compound & space group & case & theory & remark & result & expt. \\
\hline
CBr$_4$ & Cmc2$_1$, no. 36 & - & HSE06+D3 & doubtful & directionally averaged hole effective mass (harmonic mean) 2.240 m_e & - \\
In$_2$O$_3$ & C2/m, no. 12 & at 15 GPa & hybrid DFT (HSE06) & - & computed band gap E$_g$ 2.56 eV & In2O3 (bixbyite, Ia-3) at ambient pressure: band gap 2.9 eV (direct) \\
Ti$_3$TaC$_2$Ge$_2$ & Pmm2, no. 25 & uniaxial [001] strain of +1.6% & r2SCAN-L & - & mean atomic volume 14.5 Å3/atom & - \\
La2CCl2 & P-3m1 & - & HISS & - & computed min. direct gap 1.395 eV; directionally averaged hole effective mass (harmonic mean) 2.159 m_e & - \\
H-phase AlTi$_2$N & - & (11$\bar{2}$0) plane strained biaxially by +0.75% & MACE-MPA-0 (machine-learned potential) & - & mean atomic volume 13.3 Å3/atom & - \\
tetragonal Pt$_2$Si & - & (100) biaxial strain, ε$_∥$ = +3.6%, ε$_⊥$ = 0 & DFT (r2SCAN) & - & mean nearest-neighbour (NN) spacing 2.509 Å; shortest center-to-vertex distance in the Si coordination polyhedron 2.509 Å; longest Si–X distance (X = first-shell neighbor) 2.556 Å & - \\
Bi2Te3-type In$_2$Te$_3$ & R$\bar{3}$m, no. 166 & - & HSE06+D3(BJ) & - & mean atomic volume 28.9 Å3/atom & In2Te3 (F-43m): volume 35.18 Å³/atom (diffraction) \\
AlCu$_5$NiRu & Pmm2, no. 25 & at 8 GPa & DFT (r2SCAN) & - & unit-cell edge length a 4.110 Å; cell parameter along the b axis 5.090 Å; lattice parameter c 4.386 Å; ρ$_{calc}$ 9.129 g/cc; mean nearest-neighbour (NN) spacing 2.472 Å; shortest center-to-vertex distance in the Al coordination polyhedron 2.511 Å & - \\
NiPt$_4$Fe$_5$ & P4/mmm, no. 123 & - & DFT (r2SCAN) & - & mean atomic volume 13.4 Å3/atom & - \\
Pd$_3$Se$_4$ & Fd$\bar{3}$m, no. 227 & - & BEEF-vdW & - & formation energy per atom -0.23 eV/atom & - \\
indium β-alumina (Al$_{11}$InO$_{17}$) & - & (10$\bar{1}$0) plane strained biaxially by +2% & r2SCAN+rVV10 & - & mean atomic volume 10.9 Å3/atom & - \\
SnZn$_2$Ni$_4$Fe & P4/mmm, no. 123 & using the FeIr$_4$Zn$_2$Sn cell parameters & DFT (PBEsol) & - & mean nearest-neighbour (NN) spacing 2.604 Å; average Ni-site bond length (14 nearest neighbors) 2.818 Å & - \\